Computed values

Q: What does PET-OMAD-S+D3(BJ) (machine-learned potential) give for sulvanite-type Cu3TaS4 (P-43m)?
A: The cell volume per atom is 18.9 Å^3/atom.

Q: What does MACE-MPA-0+D3(BJ) (machine-learned potential) give for ZrMo2O8 (P-3m1)?
A: The cell volume per atom is 17.4 Å^3/atom.
As measured, ZrMo2O8 (C2/c) has a volume of 13.00 Å³/atom (diffraction).

Q: What does LDA give for 2H-MoTe2 (P63/mmc)?
A: The cell volume per atom is 24.1 Å^3/atom.
Experiment gives it a volume of 24.96 Å³/atom (diffraction).

Q: What does SevenNet-0+D3(BJ) (machine-learned potential) give for Hf2SnSiO8 (I-4m2, #119)?
A: The cell volume per atom is 12.0 Å^3/atom.

Q: What does MACE-MPA-0 (machine-learned potential) give for CrB-type NbB (Cmcm)?
A: The cell volume per atom is 11.5 Å^3/atom.
Experimentally, it has a volume of 11.39 Å³/atom (diffraction).

Task: estimate the PBE+D3(BJ) result for Nb2W2S5Te2Se (Pm).
Answer: cell volume per atom 20.2 Å^3/atom

Q: What does PBE give for NiCuAl (Cm, #8)?
A: The cell volume per atom is 12.4 Å^3/atom.

Task: estimate the PBE+D3(BJ) result for InSb3Te6 (Cm, #8).
Answer: cell volume per atom 31.1 Å^3/atom

Q: What does MACE-MPA-0 (machine-learned potential) give for low cristobalite (silicon(IV) oxide)?
A: The cell volume per atom is 15.5 Å^3/atom.
In the lab, it shows a volume of 14.40 Å³/atom (338 K, diffraction).

Q: What does PBE+D3(BJ) give for 4H-stannic sulfide?
A: The cell volume per atom is 22.6 Å^3/atom.

Task: estimate the PBEsol result for PtSn4 (Ccce, #68).
Answer: cell volume per atom 23.4 Å^3/atom
When it is measured, the volume is 23.39 Å³/atom (diffraction).

Q: What does rVV10 give for Ge2SbGaSe5 (P3m1, #156)?
A: The cell volume per atom is 24.6 Å^3/atom.